DFT results

r2SCAN+rVV10 gives Pd3CuGa (Cmcm) a mass per unit volume of 10.93 g/cc, a formation energy ΔE$_{cp}$ relative to the most competing phases of 4 meV atom⁻¹, an energy of cohesion of 4.55 eV atom⁻¹ and an electronic DOS g(E$_{F}$) of 0.27 per eV per atom.
r2SCAN+U predicts that triclinic scandium orthovanadate (#2) has a mass per unit volume of 3.13 g/cc and a formation energy ΔE$_{cp}$ relative to the most competing phases of 21 meV atom⁻¹. As measured, ScVO4 (I41/amd) has a density of 3600 kg/m³.
r2SCAN meta-GGA predicts that orthorhombic PdAuPb (#63) has a magnetization M of 0.0 μB/atom.
r2SCAN+rVV10 gives K2NiF4-type dicalcium germanate a mean atomic volume of 12 Å3/atom. Experiment gives Ca2GeO4 (Pnma) a volume of 14.46 Å³/atom (295 K, diffraction).
r2SCAN meta-GGA gives the (100) surface of RaGe7N10 (Pc) (remark: may be polar) a surface energy σ of 1.8 J m⁻².
r2SCAN meta-GGA predicts that tetragonal PdAu (#141) has a mass per unit volume of 15.57 g/cc, a formation energy ΔE$_{cp}$ relative to the most competing phases of -11 meV atom⁻¹, an energy of cohesion of 3.87 eV atom⁻¹ and an electronic DOS g(E$_{F}$) of 0.34 per eV per atom.
r2SCAN meta-GGA predicts that hexagonal Sr$_{2}$PtGa$_{3}$ (#187) has a B$_{0}$ of 56 GPa.
HSE06 hybrid DFT gives tetragonal Ca$_{26}$Hg(O$_{2}$)$_{27}$ (#139) a calculated E$_{g}$^SOC of 3.00 eV.
HSE06 hybrid DFT predicts that triclinic ZnIn$_{2}$SeS$_{3}$ (#1) has a calculated minimum direct energy gap of 2.37 eV and a calculated E$_{g}$^SOC of 2.34 eV.
r2SCAN+rVV10 predicts that a neutral Sb monovacancy (V$_{\mathrm{Sb}}$) in rhombohedral CaSb$_{2}$Te$_{4}$ (#166) (antimony-rich environment) has a ΔE$_{f}$ of 1.5 eV.
r2SCAN+U (on a learned potential's structures, which DFT didn't relax again where its forces were small, with any size correction from that potential's own relaxations) predicts that tetragonal ZnV$_{2}$O$_{4}$ (#88) (remark: here with no correction for the supercell's size) has an E$_{m}$(V_O) along the lowest-barrier path of 1.20 eV.
r2SCAN+rVV10 predicts that LiSc2Os (Fm-3m) has a modulus of rigidity of 39 GPa and a Young's modulus of elasticity of 103 GPa.